Task: estimate the DFT (r2SCAN) result for WMoC (#29).
Answer: atomic volume 12.5 Å³/atom

In experiments on Cu2ZnGeSe4 (I-42m), the volume is 21.73 Å³/atom (diffraction).
Task: estimate the PET-OMat-S (machine-learned potential) result for stannite Cu2ZnGeSe4.
Answer: atomic volume 22.5 Å³/atom

Task: estimate the HISS result for Fe2Pd3Ni3 (#47) (remark: doubtful: it relaxed to a cell whose proportions differ from the given one's by over 8%).
Answer: atomic volume 13.7 Å³/atom

Task: estimate the DFT (PBEsol) result for NaSrHfNbO6 (#216) (+2% isotropic strain within the (001) plane).
Answer: atomic volume 13.5 Å³/atom

In the lab, unstrained C13H6Cl2N3O2 (P21/c) shows a volume of 12.42 Å³/atom (293 K, diffraction).
Task: estimate the r2SCAN+D3(BJ) result for C13H6Cl2N3O2 (P21/c) (-3% biaxial strain in the (001) plane).
Answer: atomic volume 11.4 Å³/atom

Q: What does DFT (PBEsol) give for In4Hf2GeO12 (#1)?
A: The atomic volume is 11.9 Å³/atom.

Q: What does MACE-MPA-0 (machine-learned potential) give for AgPt3Cu2Al3 (#25)?
A: The atomic volume is 17.2 Å³/atom.

Q: What does PET-OMat-S (machine-learned potential) give for Ta6Al7 (#166)?
A: The atomic volume is 16.3 Å³/atom.